First-principles data

compound	symmetry	system	method	remark	theoretical smallest direct gap [eV]	experiment
As2Se3	R-3m	-	DFT (LDA)	doubtful: the gap is so narrow that the bands may be crossed or inverted	0.070	As2Se3 (phase not stated): smallest direct gap = 2.2 eV (single crystal, optical absorption and photoconduction)
monoclinic CuInSeS	Cc	-	HSEsol	-	0.943	CuInSeS (I-42d): band gap = 1.25 eV (powder, diffuse reflectance)
ferroelectric orthorhombic hafnium oxide	-	-	DFT-PBE	-	4.652	HfO2 (monoclinic, P21/c): smallest direct gap = 5.61 eV (powder, 300 K, diffuse reflectance)
BaSeO3	P21/m	-	PBE0@PBE	-	5.955	-
Te	-	(10-11) film, about 10 Å thick, with S for the outermost Te	HSE06+D3(BJ)	-	0.999	-
sodium selenide (Na₂Se)	-	(110) slab, ≈10 Å thick, Na → Ag substitution at the outermost Na sites	HSE06@PBE	-	1.344	-
B1 yttrium nitride	-	-	DFT-PBEsol	doubtful: the gap is so narrow that the bands may be crossed or inverted	0.450	smallest direct gap = 1.45 eV (powder, optical absorption edge)
2H-copper aluminum oxide	P6₃/mmc	(11-20) surface plane, 5.8 Å slab	optB88-vdW	-	1.667	-
scheelite strontium tungstate	I4₁/a	(001) surface plane, 5.9 Å slab	HSE06@PBE	-	6.433	-
orthorhombic GaAlSb₂	Pmc2₁	(010) surface plane, 15.0 Å slab	HSE06@PBE	-	1.279	-
beta-silicon nitride	P6₃/m	(0001) surface plane, 7.3 Å slab	PBE0@PBE	-	4.105	bulk Si3N4 (cubic spinel, Fd-3m): band gap = 4.8 eV (powder, soft X-ray absorption and emission spectroscopy)
low cristobalite (silica)	-	(100) surface plane, 10.2 Å slab	HSE06@PBE	-	4.094	bulk SiO2 (P42/mnm): optical gap = 8.75 eV (single crystal, 290 K, optical absorption threshold)
monoclinic SnGeSSe₃	Cm	nanosheet, number of layers: 4	HSE06@PBE	-	0.817	-
rhombohedral LuTlPI	R3m	nanosheet, 1-layer-thick film	rev-vdW-DF2	-	2.725	-
t-zirconia	-	(100) surface plane, 9.0 Å slab	HSE06@PBE	-	4.920	ZrO2 (tetragonal, P42/nmc): smallest direct gap = 5.87 eV (film, nanostructure, 5 nm layers in Al2O3 nanolaminate, Al2O3 absorption subtracted, optical transmission and reflection)
2H-silicon carbide	P6₃mc	-	PBE0@PBE	-	5.701	SiC (3C, F-43m): smallest direct gap = 6.0 eV (298 K)
pyrite-type osmium disulfide	-	(001) surface plane, 11.3 Å slab	DFT-HSE06	-	1.156	-
monoclinic Zn₄S₃Se	Cm	(010) surface plane, 5.8 Å slab	DFT (LDA)	-	2.591	-
CaPbTe2	-	(11-20) film, about 9 Å thick ({110} on the underlying cubic axes), with Se for the outermost Te	HSE06@PBE	-	2.201	-
InI	Cmcm	(001) surface, 9.4 Å film	DFT-HSE06	-	2.162	-
tetragonal lithium zinc thiophosphate (LiZnPS₄)	I-4	(100) surface plane, 5.7 Å slab	DFT-PBE	-	2.853	-
monoclinic GeHfO₄	P2₁/m	-	HSE06@PBE	-	5.899	-
α-mercuric iodide	-	nanosheet, number of layers: 3	r2SCAN+D4	-	1.726	bulk HgI2 (P42/nmc): band gap = 2.13 eV
orthorhombic Sr₃P₄	Fdd2	(010) surface plane, 4.3 Å slab	DFT-r2SCAN	-	1.618	-
monoclinic Al₄PAs₂Sb	Cm	(010) surface plane, 6.1 Å slab	DFT-HSE06	doubtful: the step to a band edge, which was taken from another method's bands, may not hold here	0.781	-
rhombohedral Hg₂STe	R3m	(11-20) surface plane, 4.4 Å slab	AM05	-	1.741	-
rhombohedral rubidium hexafluoroantimonate (RbSbF₆)	R-3	(11-20) surface plane, 3.9 Å slab	DFT-PBEsol	-	5.658	-
SnGeSiN4	-	(100) film, about 14 Å thick (on the ordered crystal's own axes)	DFT-HSE06	doubtful: the gap is so narrow that the bands may be crossed or inverted	0.130	-
rhombohedral B₄N₃P	R-3m	nanosheet, number of layers: 2	GLLB-SC	-	5.354	-
Ga2AlSb3	C2221	-	r2SCAN+D3(BJ)-ATM	-	0.937	-
SrCdF4	R-3m	(11-20) surface, 4.0 Å film	DFT-PBEsol	-	4.550	-
monoclinic Pb₄SSe₂Te	Cm	nanosheet, 1-layer-thick film	DFT (LDA)	-	1.157	-